compound, space group, case, functional, remark, result, measured
W4SSe7, Cm, "two-dimensional crystal, 1L", rev-vdW-DF2, doubtful, ionization potential 5.30 eV, -
ferroelectric lithium niobate, -, -, DFT (PBE), -, lattice constant a 5.189 Å; lattice constant c 14.01 Å; density 4.507 g/cm³; mean distance to the nearest neighbour 1.925 Å; shortest distance between two atoms 1.886 Å, "a = 5.148, c = 13.863 Å (single crystal, congruent composition), density = 4.64 g/cm³ (298 K)"
AuCd3, Pm-3m, "Pt substituting for Au, 1 in 8", rev-vdW-DF2, -, density of states within about 0.4 eV of the Fermi level 0.277 states/eV per atom, -
CdHgTe2 (1 0 0), Pmn21, film thickness 9.2 Å, PBEsol+D3, -, electron affinity 3.65 eV, -
MoReS3Se, Pm, -, PBE+D3(BJ), -, formation energy -0.63 eV/atom, -
Yb4Se3S, Pm-3m, -, DFT (r2SCAN), -, bulk modulus 58 GPa, -
KGeI3 (potassium germanium iodide), R3m, -, PET-OMAD-S (machine-learned potential), -, volume 40.5 Å³/atom, -
Sb2Te3 (antimony telluride), R-3m, "two-dimensional crystal, layer count 2", DFT (LDA), -, electron affinity 4.57 eV, -
TaWMo, Fmm2, -, DFT (r2SCAN), doubtful: it includes the strain energy of another functional's geometry, formation energy -0.07 eV/atom, -
cubic strontium titanate, -, -, DFT (PBE), -, calculated band gap 1.94 eV, "band gap = 3.2 eV (powder, photoelectrochemical photocurrent spectrum)"
InAlP2, Pmn21, "(100) surface, 4.0 Å film", DFT (PBE), -, ionization potential 5.64 eV, -
ThAlPt2, Cmcm, -, MACE-MPA-0 (machine-learned potential), doubtful: the cell and its end members may not have kept one structure, energy of mixing from ThPt3 and ThAl3 in the P63/mmc structure -205.8 meV/atom, -
LiBaP, P-62m, "substitutional Se impurity at the P site (Se_P) (next to 6 Ba and 3 Li), doped with 11.1% selenium", DFT (PBEsol), -, lattice constant a 7.543 Å; lattice constant c 4.532 Å; mean distance from the doped site to its 9 nearest neighbours 3.199 Å; change in volume per atom -0.031 %, -
Zn2SSe, P3m1, "neutral Zn self-interstitial (Zn_i), calculated in a cell of 36 atoms", DFT (PBE), -, calculated widest gap near the Fermi level 0.923 eV; calculated gap between filled and empty levels 0.458 eV, -
Bi3SbTe6, Cm, "two-dimensional crystal, layer count 2", r2SCAN+D3(BJ), -, calculated band gap 0.81 eV, -
PdNi5 (0 0 1), P2/m, film thickness 12.2 Å, vdW-DF-cx, -, density of states within about 0.2 eV of the Fermi level 1.774 states/eV per atom; spin polarisation near the Fermi level -80.70 %; largest spin moment on one atom 0.737 μB, -
lautite (CuAsS), -, -, DFT (PBEsol), -, density of states within about 0.4 eV of the Fermi level 0.107 states/eV per atom, -
LaSbO4, Pbcn, "(001) surface, 7.7 Å film", PBE+D3, -, calculated band gap 1.84 eV, -
ZrTi2Se6, -, two-dimensional crystal, GFN1-xTB (tight binding), -, density of states within about 0.4 eV of the Fermi level 0.918 states/eV per atom; highest zone-centre vibration of the computed cell 369.1 cm⁻¹, -
ZrGa3 (1 0 0), I4/mmm, film thickness 7.7 Å, DFT (PBE), doubtful: the cell isn't fully relaxed, density of states within about 0.2 eV of the Fermi level 0.711 states/eV per atom, -
Si3Ge5, P-43m, -, DFT (PBEsol), -, shear modulus (Hill average) 55.19 GPa; Young's modulus (Hill average) 133.9 GPa; Poisson's ratio (Hill average) 0.213; Vickers hardness (empirical estimate) 8.333 GPa; longitudinal speed of sound in a polycrystal 5.935 km/s; transverse speed of sound in a polycrystal 3.583 km/s, -
YInSc2Al2N6, C2, -, DFT (PBE), doubtful, electron effective mass 0.52 m_e, -
PbSnSeTe, R3m, "substitutional Sb impurity at the Sn site (Sb_Sn), substituted fraction x = 1/7", PET-OMAD-S (machine-learned potential), -, substitution energy 0.71 eV, -
NbSiC2, P63mc, "neutral Si on the C site (Si_C) (next to 1 Nb and 3 Si), calculated in a cell of 32 atoms", DFT (LDA), -, density of states within about 0.4 eV of the Fermi level 0.370 states/eV per atom, -